Simulation summary

GGA-PBE gives MnTe (manganese monotelluride) (space group P6₃/mmc, #194) (remark: not the ground state) a density of states within about 0.2 eV of the Fermi level of 0.661 states/eV per atom, a spin polarisation near the Fermi level of -6.56 % and a largest spin moment on one atom of 3.830 μB. In experiments on it, the ordered moment is 4.62 μB (for Mn, at 2 K, by neutron diffraction, on a single crystal). GGA-PBEsol predicts that Ti₄IrCu₃ (space group P4/mmm, #123) has a density of states within about 0.2 eV of the Fermi level of 1.178 states/eV per atom. GGA-PBEsol predicts that GaPb (space group C2/m) has a density of states within about 0.2 eV of the Fermi level of 0.415 states/eV per atom and a mean Fermi velocity of 11.20 10⁵ m/s. r2SCAN+rVV10 gives ε-dititanium nitride (space group P4₂/mnm, #136) (-3% axial strain in the [100] direction) a density of states within about 0.2 eV of the Fermi level of 0.452 states/eV per atom. GGA-PBEsol predicts that a sheet of Sc4COCl4 (+0.75% biaxial strain in its plane) has a density of states within about 0.2 eV of the Fermi level of 0.305 states/eV per atom, an energy relative to the unstrained cell of 0.948 meV/atom and a mean in-plane stress, positive in tension of 1.238 N/m. r²SCAN gives W₂MoPd₃Si₃ (space group I4mm, #107) a density of states within about 0.2 eV of the Fermi level of 0.820 states/eV per atom. GGA-PBE gives YNb (space group Pm3̄m, #221) a density of states within about 0.2 eV of the Fermi level of 1.931 states/eV per atom, a mean Fermi velocity of 3.679 10⁵ m/s and an energy relative to the Cm structure of 288.1 meV/atom. GGA-PBE gives TiTaGeSi₃ (space group C2, #5) (under biaxial strain of -2.4% in the (100) plane) a density of states within about 0.2 eV of the Fermi level of 0.263 states/eV per atom, an energy relative to the unstrained cell of 20.42 meV/atom and a mean in-plane stress, positive in tension of -9.471 GPa. r²SCAN gives α-elemental tin (space group Fd3̄m, #227) a density of states within about 0.2 eV of the Fermi level of 0.032 states/eV per atom. r²SCAN predicts that La₂RuAlO₆ (space group P4/mmm, #123) (pressure: 3 GPa) has a density of states within about 0.2 eV of the Fermi level of 0.164 states/eV per atom, a spin polarisation near the Fermi level of -86.02 % and a largest spin moment on one atom of 0.760 μB. optB88-vdW predicts that Hf₃TiN₄ (space group I4/mmm, #139) (+2.4% (001) biaxial strain, out-of-plane dimension fixed) has a density of states within about 0.2 eV of the Fermi level of 0.381 states/eV per atom. LDA predicts that AlNbN2 (space group R-3m) has a density of states within about 0.2 eV of the Fermi level of 0.226 states/eV per atom and a mean Fermi velocity of 4.596 10⁵ m/s.